Co3Ge2 in R-3m
functional: r2SCAN+rVV10
magnetic moment per atom: 0.56 μB/atom

Al5As2InN4 in R3, +1.6% biaxial strain in the (0001) plane
functional: PBE0
calculated Eg^dir: 3.049 eV

NiLi7 in Fm-3m
functional: SevenNet-l3i5 (machine-learned potential)
E_form: 0.06 eV per atom

Hg3I3Sb in Pm
functional: r2SCAN meta-GGA
E_form: -0.36 eV per atom

HfZrO4 in Pc
functional: r2SCAN meta-GGA
static εr: 23.6
measured: Hf0.5Zr0.5O2 (alloy, Pca21): static permittivity = 33.66 (at 100 kHz, 12 nm ALD ferroelectric film between TiN electrodes, annealed at 500 °C, from butterfly-shaped voltage sweep, capacitance-voltage)

ZnPtSn in F-43m, on the lattice of MgPtSn
functional: r2SCAN meta-GGA
calculated band-gap energy: 0.00 eV

GaInTe5 in Cmc21
functional: rVV10
bulk elastic modulus: 21 GPa

thortveitite-type lutetium disilicate, +3% biaxial strain in the (100) plane, other dimensions held
functional: DD-RSH-CAM+SOC
calculated Eg^dir: 8.466 eV
measured: unstrained Lu2Si2O7 (C2/m): optical gap = 7.15 eV (10 K, exciton peak in synchrotron VUV luminescence excitation)

Ag5Si in P-62m
functional: DFT (PBEsol)
electronic density of states near the Fermi level (within about 0.2 eV): 0.337 states/eV per atom
polarization-averaged intraband plasma energy: 6.840 eV
intraband plasma frequency ωp (E ∥ ab): 6.455 eV
ωp ∥ c: 7.549 eV
orientationally averaged ρλ figure of merit: 10.06 10⁻¹⁶ Ω m²
ab-plane ρ × λ: 10.46 10⁻¹⁶ Ω m²

barium hexafluoroplumbate(IV) in R-3
functional: r2SCAN meta-GGA
calculated band-gap energy: 4.04 eV

Ag2AuCd5 in Immm
functional: MACE-MPA-0 (machine-learned potential)
remark: doubtful: it relaxed to a cell whose proportions differ from the given one's by over 8%
GH: 17.10 GPa
E_Hill: 47.25 GPa
max. Γ phonon freq. (computed cell): 148.2 cm⁻¹
Au3Ag–Cd3Ag mixing energy (Cmmm endmembers as reference): -50.20 meV/atom
VRH Poisson's ratio: 0.381
aggregate compressional wave velocity VP: 2.963 km s⁻¹

Ba3BeN2S in P4/mmm
functional: HSE06 hybrid DFT
density: 4.709 g/cm3
⟨dNN⟩: 2.375 angstrom
a-axis lattice constant: 4.222 angstrom
lattice constant c: 9.516 angstrom
mean S-site bond distance (CN = 6): 2.995 angstrom